Simulation summary

formula, space group, case, method, cell volume per atom [A^3/atom], experiment
CuZn₂AlS₄, "I-42m, #121", -, r2SCAN+D3(BJ), 19, -
Sc₂GaAl₂N₅, "R3m, #160", -, PET-OMAD-S (machine-learned potential), 10, -
alpha-V₂O₅, -, under biaxial strain of +3% in the (100) plane, r2SCAN+D3(BJ), 13, "unstrained V2O5 (Pmmn): volume = 12.80 Å³/atom (292 K, diffraction)"
YBiOS2, Ima2, -, BLYP, 22, -
Sc₄ZrCu, "P4/mmm, #123", -, LDA, 20, -
Cu2ZnSnSe2S2, Fmm2, 1 + 1 superlattice, PET-OMAD-S (machine-learned potential), 21, -
SiN2, Pa-3, +0.5% uniaxial strain along [110], r2SCAN+D3(BJ), 7, -
WMoTe₄, "R3m, #160", -, rVV10, 27, -
Zn₆SeSTe₄, "I222, #23", -, PBEsol, 23, -
Sr₃ZnGa₃Si₂, "P-62m, #189", -, PBEsol, 22, -
rock-salt TaC, "Fm-3m, #225", -, PET-MAD-S 1.6 (machine-learned potential), 11, volume = 11.04 Å³/atom (diffraction)
zinc-blende CdSe, F-43m, -, r2SCAN-L, 29, CdSe (P63mc): volume = 28.05 Å³/atom (diffraction)
SrPbSO₆, "P312, #149", -, BEEF-vdW, 14, -
Y6InBiO2, Fm-3m, -, r2SCAN, 22, -
Rb₃LaCl₆, "R-3, #148", -, HISS, 39, -
Cd₂Si₂PSbAs₂, "C2, #5", -1% axial strain in the [010] direction, PET-MAD-S 1.6 (machine-learned potential), 25, -
NaGaGeSe4, I-4, -, vdW-DF3-opt2, 27, -
TaTi5C3N3, P4mm, -, PET-MAD-S 1.6 (machine-learned potential), 10, -
Ba₂AuN, "R-3m, #166", -, PBEsol, 27, -
Cu₂ZnI₄, "P-42m, #111", -, PBEsol, 30, -
GaIn₃BAs₅, "Cm, #8", -, r2SCAN, 24, -
D03 Fe₃Ge, -, under biaxial strain of +2% in the (110) plane, r2SCAN, 12, unstrained Fe3Ge (P63/mmc): volume = 12.21 Å³/atom (diffraction)
NbV₃W₂, "P3m1, #156", -, r2SCAN, 15, -
BeCu₂Cl₄, "I-42m, #121", at 4 GPa, r2SCAN, 18, -